Calculated properties

* VMoS4, two-dimensional crystal, +2% in-plane uniaxial strain perpendicular to the shortest lattice vector, other dimensions fixed: optB86b-vdW workfunction 6.1 eV
* anatase-type zirconium oxide [I41/amd]: HSE06 hybrid DFT calculated band gap 5.6 eV; vs experiment: ZrO2 (phase not stated): band gap = 5.8 eV (gate oxide)
* ZrHfSnPbO6 [F-43m], in the PbSnHfTiO6 lattice: vdW-DF2 average electron effective mass 0.27 m₀
* HgCdSnSe3 [P3m1]: r2SCAN+SOC heat of formation -0.4 eV atom⁻¹
* SnZrSr2O6 [P4/mbm]: HSE06@PBE calculated band gap 4.6 eV
* zirconium monogermanide [Fm-3m]: DFT (PBE) atomic volume 21 Å3/atom
* ordered MoS0.25Se0.25Te1.5 [P3m1], under biaxial strain of +1.6% in the (0001) plane: r2SCAN+rVV10 elastic strain energy 6.018 meV per atom, mean biaxial stress (tension positive) 2.547 GPa
* ordered Ga0.5Al0.5As0.5Sb0.5 [P3m1]: PET-MAD-S 1.6 (machine-learned potential) lowest zone-center optical phonon frequency (negative if imaginary) 56.86 cm⁻¹
* Sn2HfSiO8 [Cmm2]: revTPSS (remark: doubtful: it includes the strain energy of another functional's geometry) heat of formation -2.4 eV atom⁻¹
* LaRbO2 [R-3m], at 10 GPa: revPBE+D3(BJ) calculated lowest direct bandgap 1.713 eV
* 2H-tin(IV) sulfide [P-3m1]: PBE+D3(BJ) cell length a 3.664 angstrom, unit-cell edge length c 5.788 angstrom, density 4.512 g/cm^3, average nearest-neighbor distance ⟨d_NN⟩ 2.580 angstrom; vs experiment: a = 3.649 Å (powder X-ray diffraction), density = 4.5 g/cm³ (berndtite, synthetic)
* Mg2PCl [R3m]: PET-OMat-S+D3(BJ) (machine-learned potential) heat of formation -0.9 eV atom⁻¹
* Ga2AlAs3 [Imm2]: CHGNet 0.3.0 (machine-learned potential) atomic volume 24 Å3/atom
* cubic perovskite lead titanium oxide: SevenNet-0 (machine-learned potential) B_0 170 GPa; vs experiment: PbTiO3 (tetragonal perovskite, P4mm): bulk modulus = 88 GPa (single crystal, Brillouin light scattering)
* MgAgZnGe [F-43m]: SevenNet-l3i5 (machine-learned potential) (remark: without LO-TO splitting) highest Γ-point phonon frequency 188 cm⁻¹
* ordered Ge0.25Si0.75 [R3m], +2.4% strain applied along the [0001] axis: PET-OMat-S (machine-learned potential) atomic volume 21 Å3/atom
* LuVGe4 [F222]: rSCAN (remark: doubtful: it includes the strain energy of another functional's geometry) heat of formation -0.2 eV atom⁻¹
* PbHgS2 [P4/mmm]: DFT (PBEsol) lowest zone-center optical phonon frequency (negative if imaginary) 31.27 cm⁻¹
* SnIn2Cd3O8 [Cm], under biaxial strain of +1.6% in the (010) plane: DFT (PBEsol) maximum distance from Cd to its first-shell neighbors 2.322 angstrom, out-of-plane strain normal to (010) -1.819 %
* L12 NiFe3, under biaxial strain of -1.2% in the (111) plane: EAM (force field) atomic volume 10 Å3/atom
* Ga2PAs [P3m1]: PBE0 calculated band gap 2.4 eV; vs experiment: Ga2PAs (alloy, F-43m): band gap = 2.0 eV (300 K)
* SnHfTe4, two-dimensional crystal: r2SCAN meta-GGA (remark: doubtful) near-Fermi-level density of states (DOS, window half-width ≈ 0.2 eV) 0.252 states/eV per atom
* ordered Ge0.5Si0.5O2 [Cmmm]: r2SCAN meta-GGA average electron effective mass 0.37 m₀
* barium aluminum tantalate [P4/mmm], under biaxial strain of +1% in the (001) plane: HSE06@PBE calculated lowest direct bandgap 3.083 eV